{"formula": "indium monotelluride (InTe)", "sg": "P63/mmc", "case": "-3.6% biaxial strain in the (0001) plane", "xc": "PET-OMAD-S+D3(BJ) (machine-learned potential)", "atomic volume [Å³ per atom]": 31.2, "expt.": "unstrained InTe (Fm-3m): volume 29.22 Å³/atom (diffraction)"}
{"formula": "niobium nitride (NbN)", "sg": "I41md", "xc": "PBEsol", "atomic volume [Å³ per atom]": 10.7, "expt.": "NbN (Fm-3m): volume 10.52 Å³/atom (diffraction)"}